Within DFT (r2SCAN), the (211) facet of Heusler HoPd₂Pb is found to have a vacuum work function of 3.72 eV. the manganese beryllium phosphide MnBe₂P₂ (space group Pnnm) was studied in DFT (r2SCAN), where its incompressibility equals 82 GPa. Within the study of adsorption in HSE06+D4 (starting from r²SCAN's structures), the (111) facet of lithium bismuth oxide LiBiO₃ (space group Pnna) is found to have an energy of adsorption of OH from the D4-corrected HSE06 hybrid functional of 0.18 eV. The (110) facet of Sr₃SnSeS₃ (space group Pm-3m) was studied in DFT (r2SCAN), where its surface formation energy equals 0.53 J m⁻². Na2FeS3 (space group P21) was studied in DFT (r2SCAN), where its magnetization M equals 0.00 μB/atom. Within DFT (r2SCAN), the europium molybdenum oxide Eu₂Mo₃O₁₂ (space group C2/c) is found to have a volume of 13.9 Å³/atom. As measured, Eu2Mo3O12 (C2/c) has a volume of 13.86 Å³/atom (300 K, diffraction). Within r²SCAN+rVV10, the (10-12) facet of LiSbTe₂ (space group P-3m1) is found to have a surface formation energy of 0.41 J m⁻². Within DFT (r2SCAN), the (113) facet of Mn-Ni-Pt compound MnNi₂Pt₃ (space group Pmmm) is found to have an E_ad of O using r²SCAN of 0.15 eV. Within DFT (r2SCAN), the barium silver niobium oxide Ba₂AgNb₃O₁₀ (space group I-4m2) is found to have an incompressibility of 111 GPa. KWS3 (space group P-1) (no spin) was studied in r²SCAN+rVV10, where its computed bandgap energy equals 1.70 eV. tetragonal MoSi₂ was studied in DFT (r2SCAN), where its incompressibility equals 220 GPa. As measured, it has a bulk modulus of 191.8 GPa (tetragonal, sample density 5.991 g/cm3, about 96% dense). The (112) facet of CuSiP₂ (space group I-42d) (slab: large) was studied in DFT (r2SCAN), where its E_ads of H₂O (r2SCAN) equals -0.33 eV.